DFT results

crystal	space group	system	method	remark	result	lab value
Fe₃SeO₆	R3, no. 146	using the Fe₃SO₆ cell parameters	rSCAN	doubtful: the average over energy may be far from the value at the Fermi level itself, and can even change the other way	density of states within about 0.2 eV of the Fermi level 0.726 states/eV per atom; spin polarisation near the Fermi level -33.39 %	-
ordered Sn₀.₅Ge₀.₅O	P4/nmm, no. 129	+3% biaxial strain in (001), no Poisson relaxation	r2SCAN+rVV10	-	lowest optical phonon at the zone centre (negative if imaginary) -130.1 cm⁻¹	-
wurtzite AlSb	-	at 0.5 GPa	GW (G₀W₀@PBE)	-	calculated band gap 1.59 eV	AlSb (F-43m) at ambient pressure: band gap 1.58 eV (indirect)
LiMnO₂	P1̄, no. 2	biaxial ε∥ = -4.5%, (001) plane	MACE-MPA-0+D3(BJ) (machine-learned potential)	-	energy relative to the unstrained cell 45.99 meV/atom; mean in-plane stress, positive in tension -18.07 GPa	-
MoS₂	-	2D slab, uniaxial strain εxx = -1.5%, x ∥ shortest lattice vector	DFT-HSE06	-	calculated band gap 2.24 eV	-
WReS₄	-	2D slab	DFT-PBE	-	lattice constant a 3.162 Å; lattice constant b 5.551 Å; mean distance to the nearest neighbour 2.401 Å; height between the outermost atoms 3.263 Å	-
ordered Cd₀.₇₅Hg₀.₂₅S	P3m1, no. 156	-	PBE0@PBE	-	calculated band gap 2.18 eV	-
Ir₂Si	P6₃/mmc, no. 194	using the Pt₂Si cell parameters	DFT-PBE	-	mean distance to the nearest neighbour 2.516 Å; mean distance from the Ir site to its first shell of neighbours 2.789 Å	-
TiNbC₂	Imma, no. 74	-	DFT-PBE	doubtful: it includes the strain energy of another functional's geometry	energy relative to the R-3m order 0.317 meV/atom	-
LaSO	Cmce	+1.5% uniaxial strain along [100], other dimensions held	PBEsol+D3(BJ)	-	calculated band gap 1.30 eV	unstrained LaSO (Cmce): band gap 2.56 eV (powder, diffuse reflectance)
ordered Mg₀.₅Zn₀.₅Se	Cm, no. 8	-	DFT-PBEsol	-	formation energy -0.93 eV/atom	-
1T-TiSSe	P3m1	-	r2SCAN+rVV10	-	density of states within about 0.2 eV of the Fermi level 0.164 states/eV per atom; mean Fermi velocity 3.407 10⁵ m/s	-
RbSnF₃	Pm3̄m, no. 221	-	DFT-PBE	-	calculated band gap 1.71 eV	-
Ga3InP3Sb	Pmm2	-	DFT (LDA)	without LO-TO splitting	highest zone-center phonon 353 cm-1	-
BN	Fmm2, no. 42	biaxial ε∥ = -3.6%, (010) plane	rev-vdW-DF2	-	energy relative to the unstrained cell 86.33 meV/atom; mean in-plane stress, positive in tension -46.51 GPa	-
ordered CdSe₀.₂Te₀.₈	R3m, no. 160	biaxial ε∥ = -2.4%, (0001) plane	PET-OMat-S (machine-learned potential)	-	volume 34.0 Å³/atom	-
Ta2InSnS4	P-6m2	+1.5% uniaxial strain along [0001]	DFT-PBEsol	-	density of states within about 0.4 eV of the Fermi level 0.355 states/eV per atom; energy relative to the unstrained cell 2.084 meV/atom; uniaxial stress, positive in tension 2.148 GPa	-
Cd₂ZnF₆	Immm, no. 71	at 6 GPa	GLLB-SC	-	calculated band gap 6.26 eV	-
AgCu₂Ge	Pm, no. 6	uniaxially strained by -3% along [010]	PET-OMAD-S (machine-learned potential)	-	energy relative to the unstrained cell 3.157 meV/atom; uniaxial stress, positive in tension -2.490 GPa	-
PtAl₂	P4/mmm, no. 123	-	DFT-r2SCAN	-	volume 17.4 Å³/atom	PtAl2 (Fm-3m): volume 17.20 Å³/atom (diffraction)
ordered CuS₀.₅Se₀.₅	P3m1, no. 156	-	PET-MAD-S 1.6 (machine-learned potential)	without LO-TO splitting	highest zone-center phonon 317 cm-1	-
ordered GaP₀.₆As₀.₄	R3m, no. 160	uniaxially strained by +1% along [0001]	CHGNet 0.3.0 (machine-learned potential)	-	volume 21.9 Å³/atom	-
In₃Ga₂P₄As	R3m, no. 160	uniaxially strained by +1.5% along [0001]	DFT-PBE	-	calculated band gap 0.21 eV	-
ZrCrS₂	Pmm2, no. 25	using the ZrWS₂ cell parameters	DFT-PBE	-	mean distance to the nearest neighbour 2.531 Å; mean distance from the Cr site to its 6 nearest neighbours 2.510 Å	-